Computed values

1. thenardite (Na2SO4): revPBE heat of formation -1.7 eV/atom [measured: formation enthalpy = -1384.5 kJ/mol (298 K)]
2. LaNiO2 (space group P4/mmm): hybrid DFT (HSE06) C33 269 GPa, C44 40.7 GPa, C66 93.8 GPa
3. Fe2(SeO3)3 (space group P63/m): revTPSS (remark: in its own antiferromagnetic order) magnetic moment per atom 0.0 Bohr magnetons per atom
4. K2O2 (space group Cmce): optB86b-vdW unit-cell edge length a 6.733 Å, lattice parameter b 6.948 Å, lattice parameter c 6.406 Å [measured: a = 6.736, b = 7.001, c = 6.479 Å (diffraction, on the paper's own axes)]